ZrSiC2 (space group P3m1), (11-20) surface, 8.2 Å film by PBEsol (remark: doubtful: the cells may differ in a second way, such as a distortion that only some of them made, so their differences needn't come from the stated change) → conduction band minimum below the vacuum level 3.18 eV
BiSb3Te6, two-dimensional (2D) nanosheet by PBEsol → conduction band minimum below the vacuum level 4.48 eV
Pb2SSe (space group R-3m), (11-20) surface, 4.3 Å film by HSE06 → conduction band minimum below the vacuum level 2.98 eV
tetragonal GeO2, (101) surface plane, 9.7 Å thick film by PBE → conduction band minimum below the vacuum level 5.83 eV
rhombohedral Sb2Te3 (space group R-3m), two-dimensional (2D) nanosheet, thickness of 2 layers by WC → conduction band minimum below the vacuum level 4.34 eV
zincblende Si0.5Ge0.5, (110) surface plane, film thickness: 3.9 Å, termination: H by LDA → conduction band minimum below the vacuum level 3.01 eV
MgZnO2 (space group P3m1), (11-20) surface, 9.9 Å film by PBE → conduction band minimum below the vacuum level 3.68 eV
β-GeTe, (100) surface plane, 18.0 Å thick film by LDA → conduction band minimum below the vacuum level 4.05 eV [lab value: GeTe (R3m): electron affinity = 4.2 eV (2e+20 carriers per cm³, from Al-Al2O3-GeTe junction, tunnelling)]
rhombohedral ordered In0.4Ga0.2Al0.4P (space group R3m), (11-20) surface plane, 8.0 Å thick film by BLYP → conduction band minimum below the vacuum level 3.78 eV
orthorhombic GeS (space group Pnma), sheet, 1 layer by rVV10 → conduction band minimum below the vacuum level 3.37 eV [lab value: GeS (Pnma): electron affinity = 4.11 eV (photoemission ionisation energy minus band gap)]
Mg2Ge3O8, (100)-oriented film, ~10 Å thick, indexed on the ordered crystal's axes, outermost Mg replaced by Zn by LAK → conduction band minimum below the vacuum level 3.24 eV
beta-Cu2P2O7 (space group C2/m), (110) surface plane, 15.6 Å thick film by r2SCAN → conduction band minimum below the vacuum level 6.21 eV